Simulation summary

DFT-r2SCAN run on Ga3NPAs [Imm2] finished: enthalpy of formation = -0.31 eV per atom
DFT-PBE run on Hf4CN3 [Cmmm], +1.5% uniaxial strain along [010], other dimensions held finished: mean density of states in a window of roughly ±0.2 eV centred on EF = 0.238 states/eV per atom
r2SCAN+D3(BJ) run on orthorhombic SiSe2 [Ibam] (remark: without LO-TO splitting) finished: highest Γ-point phonon frequency = 508 cm-1; vs measured: highest zone-centre phonon = 515 cm⁻¹ (bulk chain structure of edge-sharing tetrahedra, Raman)
PET-OMat-S (machine-learned potential) run on Pt6FeMn [P4/mmm] finished: average volume per atom = 15.0 Å^3/atom
LDA (VWN) run on MnTe [P63/mmc], +2.25% shear strain between [0001] and [1-100] finished: magnetization M = 0.00 μB/atom
rev-vdW-DF2 run on Al2GeSiO7 [Cm] finished: electron effective mass m* = 0.44 m₀
GW (G0W0 from PBE) run on cubic perovskite SnPbO3 [Pm-3m] finished: computed minimum direct band gap = 4.260 eV; vs measured: SnPbO3 (Fd-3m): band gap = 2.8 eV (powder, UV-vis diffuse reflectance)
DFT-PBEsol run on CuNi2Ga [Fm-3m], on the lattice of TiNi2Cu finished: mean nearest-neighbour distance = 2.483 Å, average nearest-neighbor distance at the 8-coordinate Ga site = 2.483 Å
HSE06@PBE run on CdI2-type HfS2, +1.6% biaxial strain in the (0001) plane finished: computed minimum direct band gap = 2.828 eV
DFT-r2SCAN run on ZrTi2N3 [P2/m] finished: enthalpy of formation = -1.92 eV per atom
DFT-PBEsol run on CuO [P42/mmc] finished: enthalpy of formation = -0.65 eV per atom; vs measured: CuO (tenorite, C2/c): formation enthalpy = -37.6 kcal/mol (298 K)
PBE+D3(BJ) run on AsP2 [P21/m] finished: enthalpy of formation = 0.15 eV per atom
HSEsol run on VZr11O24 [Pmm2], +1% biaxial strain in the (001) plane finished: maximum site-projected spin moment = 0.778 Bohr magnetons
DFT-PBEsol run on Ga3B3N5As [Cm] finished: average volume per atom = 11.2 Å^3/atom
DFT-PBE run on rhombohedral As finished: average volume per atom = 22.6 Å^3/atom; vs measured: volume = 21.30 Å³/atom (4 K, diffraction)
DFT-PBEsol run on In3PAs2 [Imm2] finished: shear modulus (VRH average) = 28.19 GPa, Hill Young's modulus EH = 72.93 GPa, Poisson's ratio from the Hill-averaged bulk and shear moduli = 0.294, Vickers hardness HV from an empirical formula = 4.256 GPa, longitudinal wave velocity of the polycrystalline aggregate = 4.254 km/s, isotropic aggregate VS = 2.299 km/s
DFT-r2SCAN run on Bi2SSeTe, sheet, +1.5% biaxial strain in its plane (remark: without LO-TO splitting) finished: highest Γ-point phonon frequency = 219 cm-1
CHGNet 0.3.0 (machine-learned potential) run on ordered Ba0.5Sr0.5TiO3 [Fm-3m] finished: lowest optical phonon frequency at Γ (imaginary shown as negative) = -176.9 cm-1
DFT (LDA) run on GaBNP [P-6m2], -1% biaxial strain in the (0001) plane finished: directional harmonic mean hole mass ⟨1/mh*⟩⁻¹ = 0.195 m₀, strain-induced change in total energy = 6.032 meV per atom, mean in-plane stress (negative in compression) = -6.223 GPa
DFT-PBEsol run on ordered YIn0.5Ga1.5N3 [P31m], -2% biaxial strain in the (0001) plane finished: average volume per atom = 13.8 Å^3/atom
DFT (LDA) run on Ge2SeTe, sheet, -2% uniaxial strain in its plane, at right angles to a shortest lattice vector finished: electron effective mass m* = 0.15 m₀
DFT-PBEsol run on VMgAs [Fmm2] finished: computed energy gap = 0.00 eV
DFT-PBE run on BaAu4Bi2 [R-3m], +1% biaxial strain in the (0001) plane finished: mean density of states in a window of roughly ±0.2 eV centred on EF = 0.344 states/eV per atom, strain-induced change in total energy = 1.119 meV per atom, mean in-plane stress (negative in compression) = 0.651 GPa
DFT-r2SCAN run on Al2PN [P-4m2] finished: elastic tensor component C44 = 97.45 GPa